Compound; Symmetry; Case; Theory; Remark; Mean electron effective mass [m_e]; observed
Al3YLa2O9; P-3m1, trigonal; -; PBE; -; 0.55; -
antiferrodistortive strontium titanium trioxide; -; -; mBJ; doubtful; 0.83; electron mass = 1.5 m_e (single crystal, quantum oscillations)
Cd3MnSe4; Pmm2; -; r2SCAN+rVV10; -; 0.14; -
Mg6GeZnSe8; C2/m, monoclinic; -; PBE; -; 0.25; -
InGa5N6; Cm; +1% biaxial strain in the (001) plane; PBEsol; -; 0.13; -
TiZrPbCaO6; Pm, monoclinic; +3% isotropic strain within the (010) plane; PBE; doubtful; 1.12; -
HfGe3O8; Immm, orthorhombic; -; vdW-DF-cx; -; 0.24; -
PbSe; P63/mmc; -; r2SCAN; -; 0.24; PbSe (Fm-3m): electron mass = 0.3 m_e (average weighted mass)
TiHfPb2O6; P4/mmm, tetragonal; -; RPBE; doubtful; 0.83; -
Ba2ZnAsBi; Ima2, orthorhombic; -; PBE; doubtful; 0.52; -
GaAlSe3; C2/m; -; PBEsol; doubtful: the gap is so narrow that the bands may be inverted; 0.08; -
NbBa2ScO6; P4/mmm, tetragonal; (001)-plane biaxial strain: +4.5%, cell clamped out of plane; PBEsol; doubtful; 0.47; -
SrAl2B2O7; R32; -; PBEsol; -; 0.54; -
Sc5Al2N7; R-3m; +2% uniaxial strain along [0001]; PBE; -; 0.31; -
Sn3GeSi2N8; Imm2, orthorhombic; +1.12% shear deformation between [001] and [010]; LDA; -; 0.19; -
ZnSnSeTe; P3m1, trigonal; -; WC; doubtful: the gap is so narrow that the bands may be inverted; 0.30; -
In3GaO6; R3; +1.6% biaxial strain in the (10-10) plane, other dimensions held; PBEsol; -; 0.15; -
CrLa2O6; I-42m, tetragonal; -; PBEsol+U; -; 1.38; -
TiCl4 (tetrachlorotitanium); P2/c, monoclinic; with the lattice vectors of ZrCl4; LDA; doubtful; 5.67; -
NaAgCl2; P4/mmm; -; PBE; -; 0.31; -
PbBi2SnO6; R32; at 6 GPa; r2SCAN; -; 0.99; -
ordered Sn0.5Ge2.5N4; R-3m, rhombohedral; +1% axial strain in the [1-100] direction; PBE; -; 0.15; -
ordered AlTe0.5Se0.5; P-6m2, hexagonal; +4.5% shear deformation between [11-20] and [0001]; r2SCAN+D4; doubtful; 0.47; -
BiNi2Y2Sb; R3m, rhombohedral; -; PBE; doubtful: the gap is so narrow that the bands may be inverted; 0.75; -
ordered MoS1.5Se0.5; P-3m1, trigonal; -; PBE+D3(BJ); -; 0.68; -
SrHfO3 (strontium hafnium oxide); Imma, orthorhombic; (001)-plane biaxial strain: +3%, cell clamped out of plane; PBE; -; 0.60; -
ordered WS1.75Se0.25; Pm, monoclinic; -; PBE; doubtful; 0.62; -
ScBe2N2Cl; P-6m2, hexagonal; -; r2SCAN; -; 1.21; -
VScPb2O6; Amm2, orthorhombic; -; r2SCAN; -; 1.53; -
willemite-II Si3N4; I-43d; -4.5% biaxial strain in the (110) plane; GLLB-SC; doubtful; 0.62; Si3N4 (amorphous): electron mass = 0.5 m_e (film, approximate value)
ordered MoSe1.75S0.25; -; isolated sheet, both in-plane lattice constants changed by -1%; PBEsol; -; 0.94; -
orthorhombic silicon diphosphide; Pbam, orthorhombic; +3% shear deformation between [010] and [001]; PBE+D3(BJ); -; 0.30; -